Computed values

At the MACE-MPA-0 (machine-learned potential) level, Ga3PAs2 in Immm shows a mean atomic volume of 18.2 Å3/atom. According to HSE06+D3, Bi<sub>3</sub>ScSb<sub>2</sub>Se<sub>9</sub> in P3m1 has a mean atomic volume of 27.7 Å3/atom. According to DFT (r2SCAN), La3Zn2Sn2 in Immm has a mean atomic volume of 28.7 Å3/atom. According to DFT (r2SCAN), TlTe in I4/mcm has a mean atomic volume of 34.3 Å3/atom. Experimentally, TlTe (P42/nmc) has a volume of 31.97 Å³/atom (diffraction). At the WC level, Li<sub>2</sub>HCl in R-3m (biaxially strained by +2% in the (0001) plane) shows a mean atomic volume of 13.4 Å3/atom. At the DFT-PBEsol level, Li5NBr2 in Immm shows a mean atomic volume of 16.8 Å3/atom. According to rVV10, CTe2 in R-3c (at 1 GPa) has a mean atomic volume of 30.8 Å3/atom. According to PET-OMat-S (machine-learned potential), AgLa<sub>4</sub>S<sub>7</sub> in C2/m (biaxially strained by +2.4% in the (010) plane) has a mean atomic volume of 26.1 Å3/atom. According to MACE-MPA-0 (machine-learned potential), SnMg<sub>3</sub>SeTe<sub>3</sub> in R3m has a mean atomic volume of 27.0 Å3/atom. According to DFT-PBEsol, ZrLaN<sub>2</sub> in R-3m has a mean atomic volume of 14.3 Å3/atom. According to mBEEF, Sc<sub>4</sub>Sb<sub>3</sub>Se in Pmm2 has a mean atomic volume of 24.7 Å3/atom. According to DFT-PBEsol, Co<sub>3</sub>MoSiGe<sub>3</sub> in P1 (2.5 GPa) has a mean atomic volume of 12.6 Å3/atom.